Calculated properties

YbLu2O4 in Fd-3m / r2SCANh / calculated least direct gap 1.30 eV / calculated band gap with spin-orbit coupling 0.99 eV / density 9.32 g/cm³ / energy above competing phases 18 meV/atom
Cs2AuAlAs2 in P42/m / DFT-HSE06 / calculated least direct gap 2.09 eV
NaLiZnCl4 in I-4 / r2SCANh / calculated least direct gap 6.05 eV / density 2.31 g/cm³ / energy above competing phases 34 meV/atom
MgIn2Te4 in R-3m / DFT-HSE06 / calculated least direct gap 0.99 eV
LiScAs2O7 in C2 / DFT-HSE06 / calculated least direct gap 6.00 eV
La2CuO4 in Cmce / DFT-r2SCAN / calculated least direct gap 0.99 eV
K3OCl in Cmcm / DFT-r2SCAN / calculated least direct gap 1.78 eV
TlAgS in Cmcm / DFT-HSE06 / calculated least direct gap 1.59 eV
KAs2Te in P21/m / DFT-HSE06 / calculated least direct gap 1.58 eV / calculated band gap with spin-orbit coupling 1.39 eV
KMg2Zn2As3 in R-3m / DFT-HSE06 / calculated least direct gap 1.48 eV
Li5AuAs2 in P63/mmc / DFT-HSE06 / calculated least direct gap 1.13 eV
LiAuS in Fddd / r2SCAN+rVV10 / calculated least direct gap 1.62 eV
InAlCl4 in Pnma / DFT-HSE06 / calculated least direct gap 4.90 eV
Tl2HfF6 in P-3m1 / r2SCAN0 / calculated least direct gap 7.28 eV / density 7.46 g/cm³ / energy above competing phases 12 meV/atom
cubic perovskite CsCaCl3 / DFT-HSE06 / calculated least direct gap 6.91 eV / density 2.88 g/cm³ / energy above competing phases -16 meV/atom [observed: density = 2.9 g/cm³]
BiAuF6 in C2/c / DFT-HSE06 / calculated least direct gap 3.51 eV / calculated band gap with spin-orbit coupling 3.53 eV
Be3HCl5 in Cc / DFT-HSE06 / calculated least direct gap 6.80 eV
KBiO2 in C2/c / DFT-HSE06 / calculated least direct gap 2.87 eV / density 5.90 g/cm³ / energy above competing phases -37 meV/atom
SmN in P63mc / DFT-PBE (remark: 4f levels left out) / calculated least direct gap 1.85 eV [observed: SmN (Fm-3m): smallest direct gap = 1.3 eV (film, optical reflection and transmission)]
Li7ONTe in Imma / DFT-HSE06 / calculated least direct gap 3.63 eV / calculated band gap with spin-orbit coupling 3.38 eV
RbBiHf2O6 in Pmc21 / DFT-HSE06 / calculated least direct gap 5.46 eV
MnCr2S4 in C2/m / DFT-r2SCAN / calculated least direct gap 1.29 eV
CaAl2S4 in I-4 / DFT-HSE06 / calculated least direct gap 5.13 eV / density 2.24 g/cm³ / energy above competing phases 47 meV/atom [observed: CaAl2S4 (Fddd): band gap = 4.83 eV (single crystal, 13 K, optical absorption)]
CsAg2F7 in Pmc21 / DFT-HSE06 / calculated least direct gap 2.30 eV
CuCN in Cmc21, spin-paired calculation / DFT-r2SCAN / calculated least direct gap 1.69 eV
Ba2Al6S11 in P1 / HSEsol / calculated least direct gap 3.32 eV / density 3.07 g/cm³ / energy above competing phases 73 meV/atom
CaMnNI in P-3m1 / r2SCAN+rVV10 / calculated least direct gap 1.04 eV
KH2F3 in P3121 / DFT-HSE06 / calculated least direct gap 9.36 eV
H6Si2O in I41md / DFT-PBE / calculated least direct gap 5.29 eV
LiThON in Pnma / DFT-HSE06 / calculated least direct gap 4.45 eV
Th2N2S in P-3m1 / DFT-HSE06 / calculated least direct gap 2.60 eV
CsK2Sb in Fm-3m / HSEsol / calculated least direct gap 1.71 eV / calculated band gap with spin-orbit coupling 1.53 eV / density 3.56 g/cm³ / energy above competing phases -6 meV/atom [observed: band gap = 1.0 eV]